DFT (LDA) predicts that Sn3SiC2 [P3m1] (at 4 GPa) has a volume of 17.0 Å^3/atom.
hybrid DFT (HSE06) predicts that pyrophanite (MnTiO3) [R-3] has a magnetic moment per atom of 0.00 μB per atom.
DFT-PBEsol predicts that rutile cupric fluoride [P4_2/mnm] (-1.2% biaxial strain in the (001) plane) has a lattice parameter a of 4.604 Å, a lattice parameter c of 3.136 Å, a crystallographic density Dx of 5.072 g/cm³, a mean distance to the closest neighbouring atom of 1.976 Å, a shortest F–X distance (X in the first shell) of 1.976 Å and a longest F–neighbour distance in the first coordination sphere of 2.024 Å. Measurements on unstrained CuF2 (P21/c) find a density of 4.85 g/cm³.
DFT-PBEsol predicts that NiAl2 [Fm-3m] has a single-crystal elastic constant C44 of 53.46 GPa, a polycrystalline Poisson's ratio ν (Hill average) of 0.300, a polycrystalline longitudinal elastic wave velocity vl of 6.806 km s⁻¹, a transverse acoustic velocity vT in polycrystalline form of 3.635 km s⁻¹ and a θD from elastic constants of 491.4 K.
SevenNet-0 (machine-learned potential) predicts that Pb2ZrSnO6 [I4/m] has a formation energy from the elements of -1.96 eV/atom.
MACE-MPA-0 (machine-learned potential) predicts that Sc2AuCdGe2 [Pmm2] has a compression modulus of 85 GPa.
DFT-PBEsol gives ZnMn2Se4 [Fd-3m] a magnetic moment per atom of 1.06 μB per atom.
revTPSS gives TiSiGe [C2/m] (+1.2% biaxial strain in the (001) plane) (remark: doubtful: the result may have an error that comes from the set-up or the analysis) an energy relative to the unstrained structure of -1.382 meV atom⁻¹ and an avg. in-plane stress (+ = tension) of 3.058 GPa.
rev-vdW-DF2 gives Ba2ZrTiO6 [Fm-3m] a hole conductivity effective mass (directional harmonic mean) of 1.152 m₀.
DFT-PBE predicts that MnPtCo2 [P4mm] has a calculated VBM–CBM gap of 0.00 eV.
r²SCAN+rVV10 predicts that NbPI [P-6m2] has a density of states N(E) averaged over approximately EF ± 0.2 eV of 0.841 states/eV per atom.
rev-vdW-DF2 gives In (indium) [Pm-3m] a volume of 28.9 Å^3/atom. When In (I4/mmm) is measured, the volume is 26.02 Å³/atom (diffraction).
TPSS gives Mg2SiO4 (magnesium orthosilicate) [P-3m1] (remark: doubtful: it includes the strain energy of another functional's geometry) a structural energy difference relative to the Pnma form of 60.56 meV atom⁻¹.
revPBE predicts that LiVBr4 [I4_1md] (remark: doubtful) has a density of states N(E) averaged over approximately EF ± 0.4 eV of 0.506 states/eV per atom and a spin polarization near EF of 99.98 %.
hybrid DFT (HSE06) predicts that GeSi3O8 [Cmmm] has a calculated Eg^dir of 5.995 eV.
DFT-PBE gives HfSiC2 [R3m] (remark: doubtful) a hole conductivity effective mass (directional harmonic mean) of 1.164 m₀.
PBE0@PBE predicts that Ga2AlP3 [I-4m2] has a calculated VBM–CBM gap of 2.93 eV.
DFT-PBE predicts that ZrWCB [R3m] (+1.5% shear strain between [0001] and [1-100]) has a mean distance to the closest neighbouring atom of 2.239 Å, a shortest W–X distance (X in the first shell) of 2.203 Å and a longest W–neighbour distance in the first coordination sphere of 2.252 Å.
DFT-PBEsol gives Mg3ZnO4 [P-6m2] a wavenumber of the lowest-lying optical phonon at the Brillouin zone centre (negative if imaginary) of 149.6 cm⁻¹ and a relative permittivity εr (electronic contribution, averaged over directions) of 3.388.
r²SCAN+D3(BJ) predicts that CaFCl [P4/nmm] (-0.75% biaxial strain in the (001) plane) has a volume of 16.8 Å^3/atom. In the lab, unstrained CaFCl (P4/nmm) shows a volume of 17.23 Å³/atom (diffraction).
PBEsol+D3 predicts that Janus SnSSe [P3m1] (+1.2% uniaxial strain along [11-20]) has a hole conductivity effective mass (directional harmonic mean) of 0.569 m₀, an energy relative to the unstrained structure of 1.049 meV atom⁻¹ and a stress along the uniaxial loading direction (positive for tension) of 1.169 GPa.
DFT (LDA) gives B2NSb [P-6m2] a volume of 14.3 Å^3/atom.
PET-OMAD-S+D3(BJ) (machine-learned potential) predicts that Na4Br3Cl [Pm-3m] (at 1 GPa) has a volume of 22.9 Å^3/atom.
PET-OMat-S+D3(BJ) (machine-learned potential) predicts that MoSeTe [P-6m2] has a single-crystal elastic constant C44 of 21.52 GPa and a polycrystalline Poisson's ratio ν (Hill average) of 0.240.
SevenNet-0+D3(BJ) (machine-learned potential) predicts that HfZrO4 [C2/m] has a volume of 14.9 Å^3/atom.
DFT-PBEsol gives Fe3Ir6GeSi2 [P-3m1] (on the lattice of Fe3Co6GeSi2) a density of states N(E) averaged over approximately EF ± 0.4 eV of 0.876 states/eV per atom, a spin polarization near EF of -42.14 % and a maximum spin magnetic moment on a single atom of 2.381 μB.
DFT (LDA) gives CuCo2BiO4 [C2/m] a volume of 11.0 Å^3/atom.
PET-MAD-S 1.6 (machine-learned potential) gives Cs5Sr2As3 [I4/mmm] (-0.75% biaxial strain in the (100) plane) an energy relative to the unstrained structure of 0.463 meV atom⁻¹ and an avg. in-plane stress (+ = tension) of -0.246 GPa.
bond-order (force field) gives Cd3Se2Te [Cmc21] (remark: without LO-TO splitting) a highest optical phonon frequency at Γ of 223 cm⁻¹.
PET-OMAD-S (machine-learned potential) predicts that Cd4TeSe3 [P-43m] (on the lattice of Hg4TeSe3) has a Voigt–Reuss–Hill shear modulus of 15.13 GPa, a VRH-averaged elastic modulus E of 40.71 GPa, a single-crystal elastic constant C11 of 55.78 GPa, a single-crystal elastic constant C12 of 37.98 GPa, a single-crystal elastic constant C44 of 21.58 GPa and a polycrystalline Poisson's ratio ν (Hill average) of 0.345.
DFT (r2SCAN) predicts that PbSi5N8 [R-3m] (+4.5% biaxial strain in the (0001) plane) (remark: doubtful) has a relative permittivity εr (electronic contribution, averaged over directions) of 6.140.
GW (G0W0 from PBE) predicts that AlBN2 [P3m1] (+2% biaxial strain in the (0001) plane, other dimensions held) has a calculated VBM–CBM gap of 5.75 eV.